Q: What does PBEsol give for monoclinic potassium lead sulfide K₂Pb₂S₃ in C2/m, No. 12?
A: The lowest ω_opt(Γ) (< 0 if imaginary) is 40.07 cm^-1, the ⟨ε∞⟩ is 6.292 and the mean long-wavelength refractive index is 2.508.

Task: estimate the PBEsol result for rhombohedral Li₃WO₃F₃ in R3, No. 146.
Answer: compression modulus 64 GPa

Task: estimate the MS1 result for orthorhombic Ca₃SeC₃ in Cmmm, No. 65 (under uniaxial strain of +0.5% in the [010] direction).
Answer: calculated minimum direct energy gap 0.735 eV

Task: estimate the DSH result for delafossite YCuO2 in R-3m.
Answer: calculated Eg 4.94 eV
Experimentally, YCuO2 (phase not stated) has an optical gap of 3.5 eV.

Q: What does r²SCAN give for hexagonal intermetallic WFe₅ in P-62m, No. 189 (lattice parameters set to WNi₅ values)?
A: The calculated Eg is 0.00 eV.

Task: estimate the PBEsol result for α-silicon nitride in P31c, No. 159 (remark: without LO-TO splitting).
Answer: highest-frequency Γ mode without LO–TO splitting 1013 cm^-1
Experimentally, Si3N4 (P31c) has a highest zone-centre phonon of 1034 cm⁻¹ (powder, Raman spectroscopy at room temperature).

Task: estimate the PET-OMAD-S (machine-learned potential) result for tetragonal intermetallic SrCuZnGa₂ in I-4m2, No. 119.
Answer: average volume per atom 19.0 Å3/atom

Q: What does LDA give for tetragonal calcium nickel gold silicide CaNiAuSi₂ in I-4m2, No. 119?
A: The average volume per atom is 16.3 Å3/atom.